DFT results

- chalcostibite CuSbS2 in Pnma: r2SCAN mean atomic volume 21.0 Å^3/atom [experimental value: volume 20.69 Å³/atom (diffraction)]
- CaGaN in P4/mmm, No. 123: HSE06 (remark: doubtful: it includes the strain energy of another functional's geometry) ΔE_f -0.39 eV/atom
- ordered ZrIn0.5Al0.5 in I-4m2, No. 119: rev-vdW-DF2 D(E) averaged from about 0.2 eV below to about 0.2 eV above E_F 0.604 states/eV per atom, average v_F 3.213 10⁵ m/s
- AuZn in R-3m, No. 166, 2/2 superlattice: HSE06 D(E) averaged from about 0.4 eV below to about 0.4 eV above E_F 0.254 states/eV per atom
- Mg3SSe2 in Immm, No. 71, (001)-plane biaxial strain: +2%: HSE06+BSE n at 589 nm including e–h interaction 2.656
- CdAlInSeTe3 in P1: r2SCAN volumetric mass density 5.186 g/cm^3, mean nearest-neighbour distance 2.581 angstrom, length of lattice vector a 6.130 angstrom, lattice parameter b 6.164 angstrom, unit cell dimension c 7.415 angstrom, average nearest-neighbor distance around Al (CN = 4) 2.580 angstrom
- monoclinic O4WZn, -1% strain applied along the [010] axis: r2SCAN (remark: without LO-TO splitting) highest Γ-point phonon frequency 903 cm⁻¹ [experimental value: unstrained O4WZn (wolframite, P2/c): highest zone-centre phonon 906.9 cm⁻¹ (298 K, highest Raman-active mode, Ag; infrared modes not listed, Raman spectroscopy)]
- ordered InP0.25As0.25Sb0.5 in Pmm2, No. 25: MS1 mean atomic volume 31.1 Å^3/atom
- HfNi2Si2 in I4/mmm, No. 139: r2SCAN+rVV10 ΔE_f -0.79 eV/atom
- CaMn2O8 in P-3m1, No. 164: rVV10 (remark: doubtful) direction-averaged hole mass m_h (harmonic mean) 2.690 m₀
- AgAlNiTi in F-43m, No. 216: PBEsol frequency of the lowest Γ-point optical mode (negative values denote imaginary frequencies) 107.0 cm⁻¹, λ_ep 0.438, electron mean free path at 300 K 3.419 nm
- LaNaPbSeTe2 in Cmcm, No. 63: HSE06 mean atomic volume 31.5 Å^3/atom
- ordered Ga0.2Al0.8P in I-4, No. 82: PET-OMAD-S+D3(BJ) (machine-learned potential) bulk modulus B_0 87 GPa
- BrClH2O2SnSr in Cm, No. 8: DD-r2SCANH calculated smallest valence-to-conduction band gap at the same k-point 4.888 eV
- AgAl3As2Se2 in P-4m2, No. 115: PBEsol (remark: doubtful) ε(0) 10.5
- quaternary Heusler CoFeMnSi: BEEF-vdW VRH shear modulus G 112.9 GPa, Hill Young's modulus E_H 290.3 GPa, stiffness matrix element C11 316.9 GPa, stiffness matrix element C12 180.0 GPa, stiffness matrix element C44 157.9 GPa, largest atomic spin magnetic moment 2.671 μB [experimental value: ordered moment 2.22 μB (polycrystal, for Mn, 295 K, XMCD sum rules)]
- CrB4 in Pnnm: PBEsol+DMFT largest screened d-shell local moment in the paramagnetic phase 0.096 μB, maximum short-time (τ = 0) d-shell moment 1.766 μB, QP mass enhancement 1.109
- CdCu2GeS2Se2 in Fmm2, No. 42, (001)-plane biaxial strain: -3.6%: SCAN+rVV10 calculated band gap E_g 0.39 eV
- RbHI2 in I4/mcm: PBEsol Debye temperature from elastic constants 115.2 K
- B1 CaO, shear strain of +3% between the [110] and [001] directions: r2SCAN mean nearest-neighbour distance 2.405 angstrom, shortest Ca–neighbor distance in the first coordination shell 2.405 angstrom, largest Ca–ligand distance in the first coordination shell 2.405 angstrom
- O4SbSc in Cmmm, No. 65, -0.8% strain applied along the [010] axis: PBEsol (remark: without LO-TO splitting) highest Γ-point phonon frequency 759 cm⁻¹
- ordered BeSn0.5Ge0.5As2 in I-4, No. 82, (001)-plane biaxial strain: +2%: WC strain energy 6.165 meV atom⁻¹, mean in-plane stress (negative in compression) 2.356 GPa
- Al3CuNiPt in P4mm, No. 99: WC D(E) averaged from about 0.2 eV below to about 0.2 eV above E_F 0.302 states/eV per atom
- CuInSiS4 in I-4, -1% biaxial strain in the (001) plane: r2SCAN+D4 ε(0) 8.9